Simulation summary

In the lab, unstrained MoP (P-6m2) shows a highest zone-centre phonon of 409 cm⁻¹ (single crystal, Raman at room temperature).
Q: What does r²SCAN give for MoP (P-6m2) (+1% biaxial strain in the (10-10) plane) (remark: without LO-TO splitting)?
A: The ω_max(Γ) is 400 cm-1.

Task: estimate the GGA-PBE result for Pd3NiSb12 (R-3).
Answer: net spin moment 0.00 Bohr magnetons per atom

Q: What does SevenNet-0 (machine-learned potential) give for Mg2SnGeO6 (R3)?
A: The shear modulus (VRH average) is 71.63 GPa, the Hill-averaged Young's modulus is 185.2 GPa, the C11 is 285.5 GPa, the C12 is 125.2 GPa, the C13 is 80.74 GPa and the C33 is 220.2 GPa.

Q: What does GFN1-xTB (tight binding) give for a 2D form of MoSSe?
A: The average two-dimensional elastic modulus E2D is 76.28 N/m.

As measured, Ge (Fd-3m) has a Poisson's ratio of 0.28, a Knoop hardness of 7.65 GPa, a longitudinal speed of sound of 5400 m/s (low frequency) and a transverse speed of sound of 3.1 km/s (293 K). As measured, Ge (diamond, Fd-3m) has a Debye temperature of 370 K.
Q: What does GFN1-xTB (tight binding) give for R8 Ge (R-3)?
A: The C44 is 34.46 GPa, the Hill-averaged Poisson ratio is 0.260, the Vickers hardness (empirical model) is 5.164 GPa, the aggregate compressional wave velocity VP is 4.427 km s⁻¹, the transverse wave speed cT in a polycrystalline solid is 2.522 km s⁻¹ and the Debye temperature ΘD from the average sound velocity is 295.9 K.

Q: What does PBE0@PBE give for ZnGa6SiN8 (Pm) (at p = 6 GPa)?
A: The calculated smallest direct gap is 4.056 eV.

In the lab, unstrained AgInS2 (chalcopyrite, I-42d) shows a band gap of 1.9 eV.
Task: estimate the GGA-PBE result for AgInS2 (I-42d) (in the unit cell of AgGaS2).
Answer: calculated smallest direct gap 0.490 eV

Experimentally, unstrained H4NF (P63mc) has a highest zone-centre phonon of 2876 cm⁻¹ (powder, Raman spectroscopy).
Q: What does r²SCAN give for wurtzite H4NF ((0001) in-plane biaxial strain of -1%) (remark: without LO-TO splitting)?
A: The ω_max(Γ) is 3199 cm-1.